Calculated properties

Q: What does r2SCAN give for ordered Cd0.4Zn0.6S0.4Se0.6 [R3m] (under biaxial strain of +1% in the (11-20) plane)?
A: The mean atomic volume is 24 Å³ per atom.

Task: estimate the GFN1-xTB (tight binding) result for Ti2O [Cmcm].
Answer: mean atomic volume 13 Å³ per atom

Q: What does HSE12s give for TiPt3 [I4/mmm]?
A: The mean atomic volume is 15 Å³ per atom.
Experiment gives TiPt3 (P-3m1) a volume of 14.61 Å³/atom (diffraction).

Task: estimate the PBEsol+D3(BJ) result for ordered Mg0.4Hg0.6Se0.6Te0.4 [R3m] (under biaxial strain of -3% in the (0001) plane).
Answer: mean atomic volume 29 Å³ per atom

Q: What does PBEsol give for Ti2Rh [I4/mmm]?
A: The mean atomic volume is 15 Å³ per atom.

Task: estimate the r²SCAN+D3(BJ) result for In3Te4 [R-3m] (under biaxial strain of +0.5% in the (0001) plane).
Answer: mean atomic volume 31 Å³ per atom

Task: estimate the LDA result for Ba2TaO4 [I4/mmm] (pressurized to 2 GPa).
Answer: mean atomic volume 15 Å³ per atom

Task: estimate the HSE06 result for InSbO2 [P63/mmc].
Answer: mean atomic volume 16 Å³ per atom

Q: What does MACE-MPA-0+D3(BJ) (machine-learned potential) give for NaFeO3 [R-3]?
A: The mean atomic volume is 12 Å³ per atom.

Task: estimate the optB86b-vdW result for PtPd4Bi [C2/m].
Answer: mean atomic volume 16 Å³ per atom

Q: What does r2SCAN give for YAsTe [P4/nmm] (at 1.5 GPa)?
A: The mean atomic volume is 25 Å³ per atom.

Q: What does HSE06 give for D03 Fe3Al (under biaxial strain of -1% in the (001) plane)?
A: The mean atomic volume is 13 Å³ per atom.